DFT results

In experiments on Ho4FeGa12 (Im-3m), the volume is 18.11 Å³/atom (298 K, diffraction).
Task: estimate the r2SCAN meta-GGA result for Ho4FeGa12 (Im-3m).
Answer: volume 18 Å³ per atom

Task: estimate the r2SCAN+rVV10 result for CsMnZrSe₃ (Cmcm, orthorhombic).
Answer: volume 27 Å³ per atom